{"formula": "Hf₄Ta₄GeSi₈As₃SeS₃", "sg": "Cm, #8", "xc": "DFT (r2SCAN)", "rigidity modulus [GPa]": 95, "Young's modulus E [GPa]": 232}
{"formula": "LaIrGa intermetallic", "sg": "Pnma, #62", "case": "(101) facet", "xc": "DFT (r2SCAN)", "remark": "on (101), nearest to Ir and La", "final-state energy for CH₄ dissociation onto adjacent sites (r2SCAN) [eV]": 0.12}
{"formula": "Na₁₅CuSi₁₆O₁₆N₁₆", "sg": "P1, #1", "case": "spin polarisation off", "xc": "DFT (r2SCAN)", "enthalpy of formation [eV per atom]": -1.87}
{"formula": "Sc₂Zr₇O₂N₈", "sg": "R-3m, #166", "xc": "DFT (r2SCAN)", "net magnetic moment μ [μ_B/atom]": 0.00}
{"formula": "ordered Mg₀.₅Zn₀.₅O", "sg": "I4₁/amd, #141", "xc": "DFT (r2SCAN)", "D_calc [g/cm³]": 5.31, "energy relative to competing phases [meV atom⁻¹]": 46, "energy of cohesion [eV per atom]": 4.47}
{"formula": "Sr7BePt8F48", "sg": "R-3", "xc": "r2SCAN0", "enthalpy of formation [eV per atom]": -2.61}
{"formula": "strontium nickel niobium oxide (Sr₃NiNb₂O₉)", "sg": "P-3c1, #165", "xc": "r2SCAN+U", "net magnetic moment μ [μ_B/atom]": 0.00}
{"formula": "Sr₁₀Ce₂Cu₃O₆N₆", "sg": "C2/m, #12", "xc": "DFT (r2SCAN)", "remark": "the magnetic order is undecided", "net magnetic moment μ [μ_B/atom]": 0.04}
{"formula": "copper chloride (CuCl₂)", "sg": "Cmc2₁, #36", "xc": "HSE06+D3", "computed minimum direct band gap [eV]": 2.59, "D_calc [g/cm³]": 3.66, "energy relative to competing phases [meV atom⁻¹]": 64, "observed": "CuCl2 (C2/m): density 3.44 g/cm³"}
{"formula": "Li₃Ag₁₄HBr₁₈", "sg": "P31m, #157", "xc": "r2SCAN+D4", "average volume per atom [Å3/atom]": 27.1}
{"formula": "AsSeCl", "sg": "P21/c", "xc": "r2SCAN+rVV10", "enthalpy of formation [eV per atom]": -0.44}
{"formula": "CaSiN₂", "sg": "I-42d, #122", "xc": "DFT (r2SCAN)", "average volume per atom [Å3/atom]": 12.0, "observed": "CaSiN2 (Pbca): volume 12.11 Å³/atom (150 K, diffraction)"}
{"formula": "ordered CaHf₀.₂₅Ti₀.₇₅O₃", "sg": "P2₁/c, #14", "case": "(100) facet", "xc": "DFT (r2SCAN)", "γ_surf [J m⁻²]": 1.27}
{"formula": "calcium tin arsenide (CaSnAs₂)", "sg": "R-3m, #166", "case": "(10-14) facet", "xc": "r2SCAN+rVV10", "γ_surf [J m⁻²]": 0.50}
{"formula": "Li₂(NH₃)Te", "sg": "C2/m, #12", "xc": "vdW-DF3-opt2", "average volume per atom [Å3/atom]": 14.4}
{"formula": "Ni30OsSi9", "sg": "I4/m", "case": "(211) surface", "xc": "BEEF-vdW, on RPBE's structures", "E_ads(N) from BEEF-vdW [eV]": -0.56, "E_ads(O) from BEEF-vdW [eV]": -0.26, "BEEF-vdW adsorption energy difference (N minus O) [eV]": -0.29}
{"formula": "hafnium lead carbide (Hf₃Pb₂C₂)", "sg": "R-3m, #166", "xc": "DFT (r2SCAN)", "D_calc [g/cm³]": 12.15, "energy of cohesion [eV per atom]": 6.39, "Fermi-level density of states [per eV per atom]": 0.653}
{"formula": "W2Te3Se", "sg": "Cmce", "xc": "r2SCAN+rVV10", "average volume per atom [Å3/atom]": 24.6}
{"formula": "Ti₃Ta₃Ru₈Sn₂ intermetallic", "sg": "Pm-3m, #221", "xc": "r2SCAN+rVV10", "remark": "the magnetic order is undecided", "maximum atomic magnetic moment μ_max [μ_B]": 0.12, "magnetization [T]": 0.03, "absolute value of the spin polarization at E_F [%]": 18, "energy gain of the FM state over the most stable alternative spin configuration [meV per magnetic atom]": 0.0}
{"formula": "Cs6CaGe8", "sg": "Pa-3", "case": "(100) surface", "xc": "DFT (r2SCAN)", "γ_surf [J m⁻²]": 0.21}
{"formula": "Ru7RhGe12", "sg": "P21212", "xc": "DFT (r2SCAN)", "incompressibility [GPa]": 181}
{"formula": "Se8S", "sg": "C2", "xc": "DFT (r2SCAN)", "net magnetic moment μ [μ_B/atom]": 0.00}
{"formula": "hafnium tungsten oxide (Hf₅W₃O₁₉)", "sg": "P-1, #2", "xc": "hybrid DFT (HSE06)", "computed E_gap [eV]": 3.65}
{"formula": "BiInSe3", "sg": "R3m", "xc": "r2SCAN+rVV10", "average volume per atom [Å3/atom]": 27.2}
{"formula": "MgGaON", "sg": "Pca2₁, #29", "xc": "DFT (r2SCAN)", "average volume per atom [Å3/atom]": 11.7}
{"formula": "ordered Sc₉Co₄Ga₂Ge₀.₅Si₀.₅", "sg": "P4/mmm, #123", "xc": "DFT (r2SCAN)", "remark": "the magnetic order is undecided", "maximum atomic magnetic moment μ_max [μ_B]": 1.42, "magnetization [T]": 0.19, "absolute value of the spin polarization at E_F [%]": 52, "energy gain of the FM state over the most stable alternative spin configuration [meV per magnetic atom]": -1}
{"formula": "BaTi2As2O", "sg": "P4/mmm", "xc": "DFT (r2SCAN)", "computed E_gap [eV]": 0.00}
{"formula": "Cd₂Ir₂O₇ pyrochlore", "xc": "DFT (r2SCAN)", "remark": "the magnetic order is undecided", "net magnetic moment μ [μ_B/atom]": 0.08}
{"formula": "calcium copper cobalt oxide (CaCu₃Co₄O₁₂)", "sg": "Im-3, #204", "xc": "DFT (r2SCAN)", "remark": "the crystal is unstable", "energy cost of O₂ loss [eV per molecule]": -0.38}
{"formula": "vanadium cobalt beryllium silicide (V₃Co₄Be₇Si)", "sg": "Fm-3m, #225", "xc": "DFT (r2SCAN)", "average volume per atom [Å3/atom]": 9.7}
{"formula": "ordered Sn₀.₁Si₀.₉", "sg": "C2/m, #12", "case": "(150) facet", "xc": "DFT (r2SCAN)", "VBM depth below vacuum [eV]": 4.88}
{"formula": "Fe13Cu2Si4", "sg": "R-3m", "xc": "DFT (r2SCAN)", "maximum atomic magnetic moment μ_max [μ_B]": 2.72, "magnetization [T]": 1.64, "absolute value of the spin polarization at E_F [%]": 30, "energy gain of the FM state over the most stable alternative spin configuration [meV per magnetic atom]": 21}